{"formula": "tetragonal Cs3Mg2Cl7", "sg": "I4/mmm, tetragonal", "xc": "diffusion Monte Carlo on cohesion (with LDA's fixed nodes)", "atomisation energy per atom calculated with diffusion QMC [eV/atom]": 3.59}
{"formula": "monoclinic Zr4AsTe5", "sg": "C2/m, monoclinic", "xc": "r2SCAN+rVV10", "elastic shear modulus [GPa]": 38, "modulus of elasticity in tension [GPa]": 94}
{"formula": "monoclinic Hg2CdTe3", "sg": "Cc, monoclinic", "xc": "r2SCAN+rVV10", "theoretical density [g/cm³]": 7.15, "signed distance to the hull of all other phases (positive above) [meV atom⁻¹]": 4, "cohesive energy per atom [eV/atom]": 2.00}
{"formula": "orthorhombic MnNi2", "sg": "Cmmm, orthorhombic", "xc": "r2SCAN", "remark": "the magnetic order is undecided", "magnetization M [Bohr magnetons per atom]": 1.6}
{"formula": "α-ZnP2", "sg": "P4_32_12, tetragonal", "xc": "r2SCAN", "V/N [Å3/atom]": 20, "experiment": "volume 19.82 Å³/atom (diffraction)"}
{"formula": "rhombohedral CoPtF6", "sg": "R-3, rhombohedral", "xc": "r2SCAN+U", "maximum magnetic moment on an individual atom [μB]": 2.64, "μ_0M_s [T]": 0.35, "ferromagnetic stabilization energy relative to the lowest competing magnetic order [meV per magnetic atom]": 1}
{"formula": "monoclinic Na3BiO4", "sg": "P2/c, monoclinic", "case": "gap: HSE06, wavelength: 589, thickness: 500", "xc": "r2SCAN with independent particles and HSE06's gap, at long wavelengths", "independent-particle refractive index in the long-wavelength limit": 1.92, "long-wavelength birefringence in the independent-particle approximation": 0.085}
{"formula": "monoclinic Na3ZrF7", "sg": "Cm, monoclinic", "case": "NM calculation", "xc": "r2SCAN", "theoretical density [g/cm³]": 3.24, "cohesive energy per atom [eV/atom]": 4.88}